Computed values

At the HSE level, tetragonal GaCr$_{4}$ (I4/m) shows a volume of 11.7 Å³ per atom.

According to r²SCAN, Zr8Zn2CdInC4 (Imm2) has a volume of 17.8 Å³ per atom.

According to r2SCAN+rVV10, orthorhombic Nb$_{3}$B$_{4}$ (Immm) has a volume of 10.4 Å³ per atom. Measurements on it find a volume of 10.97 Å³/atom (diffraction).

According to MS-PBEl, Hf3AuN (Pm-3m) has a volume of 16.7 Å³ per atom.

At the GGA-PBEsol level, monoclinic gallium(III) telluride (Cc) shows a volume of 30.4 Å³ per atom.

According to GGA-PBEsol, trigonal Zn$_{2}$MgF$_{6}$ (P-31m) has a volume of 11.2 Å³ per atom.

According to SevenNet-l3i5 (machine-learned potential), tetragonal BSi$_{2}$P (I-42d) has a volume of 15.7 Å³ per atom.

At the SevenNet-0 (machine-learned potential) level, hexagonal ZnMgSSe (P6$_{3}$mc) shows a volume of 23.3 Å³ per atom.

According to r2SCAN+rVV10, SiSbTe3 (R-3) has a volume of 32.4 Å³ per atom.

According to r²SCAN, Pd3Ag4 (Immm) has a volume of 16.2 Å³ per atom.

According to r²SCAN, trigonal AuPd$_{2}$Te$_{6}$ (P-31m) has a volume of 25.3 Å³ per atom.

At the MACE-MPA-0 (machine-learned potential) level, monoclinic Ni$_{7}$Pd$_{5}$ (C2/m) shows a volume of 13.0 Å³ per atom.

According to PET-OMat-S (machine-learned potential), orthorhombic Pd$_{3}$HfSc$_{2}$Ge$_{3}$ (Amm2) has a volume of 17.4 Å³ per atom.

At the SevenNet-l3i5 (machine-learned potential) level, MgTiAu4 (P4/mmm) shows a volume of 17.9 Å³ per atom.

At the GGA-PBEsol level, monoclinic Ru$_{3}$Ni$_{2}$Co$_{2}$ (Cm) shows a volume of 11.9 Å³ per atom.

At the r²SCAN level, RuRh3 (P4/mmm) shows a volume of 13.7 Å³ per atom.

According to MACE-MPA-0 (machine-learned potential), cubic Cr$_{5}$Ti$_{3}$ (Im-3m) has a volume of 13.4 Å³ per atom.

According to PET-MAD-S 1.6 (machine-learned potential), orthorhombic AlGaNAs (Pmn2$_{1}$) has a volume of 15.5 Å³ per atom.

At the SevenNet-0 (machine-learned potential) level, hexagonal Ca$_{2}$SrBa$_{3}$O$_{6}$ (P-62m) shows a volume of 18.5 Å³ per atom.

At the MS-B86bl level, cubic NiRhTa$_{6}$ (Pm-3) shows a volume of 16.5 Å³ per atom.

According to r²SCAN, tetragonal Ag$_{4}$HfSc$_{5}$ (P4/mmm) has a volume of 20.6 Å³ per atom.

According to r²SCAN, YAuIn (P-62m) has a volume of 22.8 Å³ per atom. Experiment gives YAuIn (P-62m) a volume of 22.24 Å³/atom (diffraction).

At the PET-OMat-S (machine-learned potential) level, tetragonal Ni$_{4}$Pt$_{5}$ (I4/mmm) shows a volume of 13.7 Å³ per atom.

According to MS0, Ta (Im-3m) has a volume of 17.5 Å³ per atom. In the lab, it shows a volume of 18.06 Å³/atom (diffraction).